DFT results

When bcc In is calculated with PBEsol+D3(BJ), the volume per atom is 24 Å³/atom. Measurements on In (I4/mmm) find a volume of 26.02 Å³/atom (diffraction).
We ran rev-vdW-DF2 on SnSi<sub>2</sub>S in Cm (P = 1.5 GPa) and found that its cell length a is 15.66 Å, its lattice parameter b is 3.236 Å, its unit cell dimension c is 11.41 Å, its ρ<sub>calc</sub> is 4.051 g/cm^3, its mean NN distance is 2.387 Å and its mean distance between the Sn site and its first-shell neighbors is 3.105 Å.
When KLaO<sub>2</sub> in R-3m (P = 10 GPa) is calculated with HSE06+D3(BJ), the calculated minimum direct band gap is 3.063 eV.
We ran SevenNet-l3i5 (machine-learned potential) on ScGaAl2N4 in P-42m and found that its elastic constant C<sub>44</sub> is 100.6 GPa.
We ran mBJ on ordered Mg<sub>0.75</sub>Cd<sub>0.25</sub>Ge<sub>0.5</sub>Si<sub>0.5</sub>N<sub>2</sub> in P1 (same cell size and shape as Mg<sub>3</sub>ZnGe<sub>2</sub>Si<sub>2</sub>N<sub>8</sub>) and found that its reciprocal of the direction-averaged inverse hole effective mass is 1.317 m0.
When ordered Ba<sub>0.5</sub>Ca<sub>0.5</sub>CrO<sub>3</sub> in P4/mmm (-1% equibiaxial strain in (001)) is calculated with DFT (PBEsol) (remark: not the ground state; doubtful), the maximum site-projected spin moment is 1.743 μ_B and the total energy per atom referenced to zero strain is 0.949 meV per atom.
We ran DFT (PBE) on ordered Si<sub>2.5</sub>Ge<sub>0.5</sub>C<sub>2</sub> in Cm (sheared by +4.5% between the [100] and [010] axes) and found that its mean NN distance is 1.854 Å, its min. C–1NN distance is 1.590 Å and its distance from carbon to the furthest atom in its first coordination sphere is 2.021 Å.
When Ti<sub>2</sub>Si<sub>3</sub>C<sub>5</sub> in P3m1 (+1% strain applied along the [0001] axis) is calculated with DFT (r2SCAN), the average electronic part of the relative permittivity is 10.39 and the directionally averaged long-wavelength refractive index is 3.224.
When AlB<sub>3</sub>N<sub>4</sub> in Imm2 (P = 3 GPa) is calculated with HSE03, the calculated minimum direct band gap is 3.957 eV.
We ran rigid-ion Morse (force field) on ZrO<sub>2</sub> in Pca2<sub>1</sub> (-1% equibiaxial strain in (001)) (remark: without LO-TO splitting) and found that its ω<sub>max</sub>(Γ) is 914 cm^-1. In the lab, unstrained ZrO2 (monoclinic, P21/c) shows a highest zone-centre phonon of 757 cm⁻¹ (highest Raman-active mode, Raman spectroscopy).
When CdCl2-type NiCl<sub>2</sub> is calculated with r²SCAN+rVV10, the net magnetization is 0.7 Bohr magnetons per atom.
We ran DFT (PBEsol) on Ti<sub>2</sub>ZrPb<sub>3</sub>O<sub>9</sub> in Cm (+0.5% equibiaxial strain in (001)) (remark: doubtful) and found that its CBM effective mass is 0.86 m0.
When α-cristobalite SiO2 in P41212 is calculated with MACE-MPA-0 (machine-learned potential), the volume per atom is 16 Å³/atom. Experimentally, SiO2 (P41212) has a volume of 14.27 Å³/atom (296 K, diffraction).
When ordered Cd<sub>0.5</sub>Zn<sub>0.5</sub>S<sub>0.5</sub>Se<sub>0.5</sub> in P3m1 (+1% equibiaxial strain in (0001)) is calculated with DFT (PBE), the lowest Γ-point phonon frequency excluding acoustic modes (imaginary reported as negative) is 45.84 cm^-1.
We ran PET-OMat-S (machine-learned potential) on CuBa<sub>2</sub>TeSe<sub>6</sub> in I4/m and found that its volume per atom is 29 Å³/atom.
We ran DFT (PBE) on Ag<sub>2</sub>TeO<sub>3</sub> in C2/m and found that its volume per atom is 20 Å³/atom. As measured, Ag2TeO3 (P21/c) has a volume of 15.13 Å³/atom (diffraction).